Calculated properties

At the r2SCAN level, the (010) surface of SnSi3 (Fmm2) (14.5 Å film, hydrogen-capped) shows an excess energy per unit surface area vs. the bulk and free H2 molecules of 0.320 J/m².

According to LDA, H_i[0] in ordered Mg0.5Cd0.5S (I-42d, #122) (32-atom cell) has a calculated widest band gap in the vicinity of the Fermi level of 1.748 eV and a calculated E_LUMO − E_HOMO of 0.000 eV.

According to HSE06@PBE, Al2InP3 (100) (Imm2, #44) (7.9 Å film) has an ionization potential (IP) of 6.08 eV.

At the HSE06@PBE level, α-Ga2O3 (0001) (R-3c, #167) (9.1 Å film) shows an ionization potential (IP) of 8.20 eV.

At the LDA level, a neutral O interstitial in SnSiO4 (Cmmm) (24-atom cell) shows a calculated widest band gap in the vicinity of the Fermi level of 2.361 eV and a calculated E_LUMO − E_HOMO of 2.361 eV.

In experiments on CuCl2 (C2/m), the ordered moment is 0.5 μB (monoclinic layered, for Cu, 2 K, neutron powder diffraction). At the PBE+D3(BJ) level, tolbachite (CuCl2) (C2/m) shows a highest spin moment of any atom of 0.516 μB.

According to PBE, PtCeSi2 (001) (Cmcm, #63) (8.5 Å film) has a net magnetic moment μ of 0.02 Bohr magnetons per atom.

According to PBEsol, MoGeSi (I4mm, #107) has an electronic DOS in a window of about ±0.4 eV centered on the Fermi energy of 0.181 states/eV per atom.

At the optB88-vdW level, the (0001) surface of Ru2Ir (P-3m1) (6.6 Å film) shows an electronic DOS in a window of about ±0.2 eV centered on the Fermi energy of 1.024 states/eV per atom.

According to LDA, I_S in a sheet of ordered AlTe0.5Se0.25S0.25 (1 in 4) (remark: doubtful: it includes the strain energy of another functional's geometry) has an energy of substitution of 1.35 eV.

At the PBEsol level, B2 InY (Pm-3m, #221) shows an incompressibility of 64 GPa.

At the PBEsol level, MnNa2Cl4 (010) (Pbam, #55) (11.8 Å film) shows an average nearest-neighbor distance of 2.542 Å, a film thickness measured between the outermost atomic centers of 10.43 Å and a minimum interatomic distance of 2.400 Å.

At the PBEsol level, bcc In shows an electronic DOS in a window of about ±0.2 eV centered on the Fermi energy of 0.452 states/eV per atom and an average Fermi velocity of 15.26 10⁵ m/s.

At the PBE level, N_Al[0] in a sheet of AlN (32-atom cell) (remark: doubtful) shows a total spin magnetic moment of the cell of 0.500 μB and a highest spin moment of any atom of 0.175 μB.

According to PBE0, NaPt2Se3 (P63mc) has a calculated widest band gap in the vicinity of the Fermi level of 2.396 eV and a calculated E_LUMO − E_HOMO of 2.396 eV.

At the LAK level, Be2Mg2ZnO5 (Imm2) (remark: doubtful: it includes the strain energy of another functional's geometry) shows a mixing energy relative to Be2Zn3O5 and Be2Mg3O5 in the Imm2 structure of -5.102 meV atom⁻¹.

According to PBEsol, Hf2TiS6 (C2/m) (remark: doubtful: it includes the strain energy of another functional's geometry) has a ΔEf of -1.58 eV atom⁻¹.

At the LDA level, a two-dimensional crystal of TiSSe (R3m, #160) (1 layer) shows a calculated lowest direct bandgap of 0.740 eV.

According to PBEsol, the (101) surface of Fe2B (I4/mcm) (8.0 Å film) has a surface energy of 3.13 J/m².

When Ag (Fm-3m) is measured, the mean surface energy is 1.14 J/m² (crystal-vapor). At the rev-vdW-DF2 level, Ag (0001) (R-3m, #166) (7.3 Å film) shows a surface energy of 1.04 J/m².

At the PBE level, GeSc2S4 (I-4m2, #119) shows a reciprocal of the direction-averaged inverse hole effective mass of 0.227 m0.

At the LDA level, Cu_Ni in Al4ZnNi (I422, #97) (1 in 4) (remark: doubtful: it includes the strain energy of another functional's geometry) shows an energy of substitution of 0.90 eV.

According to PET-MAD-S 1.6 (machine-learned potential), ordered In0.5Ga0.5P0.5Sb0.5 (Pmm2, #25) has a volume of 27.1 A^3/atom.

According to r2SCAN, V_Ti[0] in fcc Ti (27-atom cell) has an electronic DOS in a window of about ±0.4 eV centered on the Fermi energy of 1.496 states/eV per atom.

At the r2SCAN level, CeB6 (Pm-3m, #221) (remark: doubtful) shows an electronic DOS in a window of about ±0.2 eV centered on the Fermi energy of 0.659 states/eV per atom and a spin polarization P close to the Fermi level of 76.19 %.

According to PBE0, ordered W0.25Mo0.75S2 (Pmm2, #25) has a calculated widest band gap in the vicinity of the Fermi level of 2.090 eV and a calculated E_LUMO − E_HOMO of 2.090 eV.

According to r2SCAN, Li_i[0] in AgSbTe2 (R-3m, #166) (28-atom cell) has a maximum host-atom displacement of 0.232 Å.

According to PET-MAD-S 1.6 (machine-learned potential), CaMgF4 (P4/mmm) (remark: doubtful: the cell and its end members may not have kept one structure) has a mixing energy relative to CaF2 and MgF2 in the Fm-3m structure of 44.88 meV atom⁻¹.

According to PBEsol, Al3PtEu (Fmm2, #42) has a unit-cell edge length a of 6.030 Å, a b of 6.036 Å, a cell parameter along the c axis of 10.77 Å, a density ρ of 7.249 g/cm^3, an average nearest-neighbor distance of 2.605 Å and an average distance from Al to its 4 nearest neighbors of 2.613 Å.

In the lab, Nb (Im-3m) shows a mean surface energy of 2.1 J/m² (high temperature, near melting point). According to EAM (force field), body-centered cubic Nb (111) (7.6 Å film) has a surface energy of 2.47 J/m².

According to r2SCAN, the (11-20) surface of CaFCl (P63/mmc) (7.9 Å film) has a conduction band minimum below the vacuum level of 1.19 eV.

According to r2SCAN+D3(BJ), a two-dimensional crystal of ordered InSe0.5S0.5 (P6_3mc, #186) (2 layers) (remark: doubtful) has an ionization potential (IP) of 6.02 eV.